Measurements on Ga4GeO8 (C2/m) find a = 12.169, b = 3.005, c = 9.414 Å (diffraction, on the paper's own axes). At the GGA-PBEsol level, α-Ga4GeO8 [C2/m, No. 12] shows a length of lattice vector a of 12.25 angstrom, a unit-cell edge length b of 3.015 angstrom and a c of 9.409 angstrom.
According to HSE06@PBE, a substitutional Ca impurity at the Sr site (Ca_{Sr}) in SrC2N2S2 [C2/c, No. 15] (1 out of 4) has a calculated widest band gap in the vicinity of the Fermi level of 4.807 eV and a calculated HOMO-LUMO energy gap ΔE_HL of 4.807 eV.
As measured, Ni (Fm-3m) has a mean surface energy of 1.82 J/m². At the GGA-PBE level, the (111) face of fcc Ni (slab thickness = 8.1 Å) shows a surface formation energy of 1.90 J/m^2.
According to GGA-PBE, the (001) face of Cr3S4-type Co3Se4 (slab thickness = 16.1 Å) has a nearest-neighbor distance averaged over all atoms of 2.333 angstrom, a film thickness measured between the outermost atomic centers of 15.42 angstrom and a shortest nearest-neighbor distance of 2.237 angstrom.